Computed values

crystal, space group, system, functional, remark, result, observed
orthorhombic HFeSe₂, Pnnm, "+2.4% biaxial strain parallel to (001), zero out-of-plane strain", PBEsol, -, maximum atom-resolved spin moment 0.817 Bohr magnetons; E(ε) − E(0) 11.70 meV/atom; average of the two in-plane principal stresses (tension taken as positive) 5.339 GPa, -
hexagonal GdNi₂Al₃, P6/mmm, -, PBE+U, -, maximum atom-resolved spin moment 6.930 Bohr magnetons, -
cubic MnZn, Pm-3m, -, PBE, not the ground state, maximum atom-resolved spin moment 2.995 Bohr magnetons, "Mn0.50Zn0.50 (alloy, β1, CsCl type, Pm-3m): ordered moment 3.4 μB (for Mn, canted, total Mn moment, neutron diffraction)"
amakinite (H₂FeO₂), -, -, HSE06, -, maximum atom-resolved spin moment 3.533 Bohr magnetons, "ordered moment 3.5 μB (for Fe, 10 K, neutron powder diffraction)"
tetragonal NiPd₂Zn, P4/mmm, -, revPBE, doubtful, maximum atom-resolved spin moment 0.645 Bohr magnetons, -
trigonal GdAlO₃, P3m1, -, PBE+U, -, maximum atom-resolved spin moment 6.991 Bohr magnetons, "GdAlO3 (Pnma): ordered moment 6.1 μB (for Gd, below 0.83 of the Néel temperature, neutron diffraction)"
monoclinic Mn₂SSe, C2/m, [001] axis strained uniaxially by -0.8%, HSE06, -, maximum atom-resolved spin moment 4.383 Bohr magnetons, -
tetragonal SrFe₂Al₂O₆, I4cm, -, r2SCAN, -, maximum atom-resolved spin moment 3.670 Bohr magnetons, -
half-Heusler TiNiSi, -, same cell size and shape as VNiSi, rev-vdW-DF2, -, maximum atom-resolved spin moment 0.000 Bohr magnetons, -
rhombohedral CoZrO₃, R3c, same cell size and shape as MnZrO₃, PBE+U, "doubtful: the run may have ended in a false, metastable or unconverged electronic or spin state", maximum atom-resolved spin moment 2.719 Bohr magnetons, -
orthorhombic Na₃CoNiO₄, Cmcm, -, r2SCAN, -, maximum atom-resolved spin moment 1.620 Bohr magnetons, -
orthorhombic Sr₂CaV₂O₆, Imm2, -, r2SCAN, -, maximum atom-resolved spin moment 1.810 Bohr magnetons, -
rhombohedral K₂ReCl₃Br₃, R3m, +3% [0001]/[1-100] shear strain, PBE, -, maximum atom-resolved spin moment 2.203 Bohr magnetons; E(ε) − E(0) 0.513 meV/atom; tangential stress 0.178 GPa, -
tetragonal BaLaCo₂O₆, P4/mmm, in the ferromagnetic phase, LDA+U, doubtful, maximum atom-resolved spin moment 2.428 Bohr magnetons, -
tetragonal CdV₂F₁₂, I-42d, -, PBE+U, -, maximum atom-resolved spin moment 0.000 Bohr magnetons, -
triclinic Ba₅ZrV₄O₁₅, P1, -, PBE+U, -, maximum atom-resolved spin moment 1.020 Bohr magnetons, -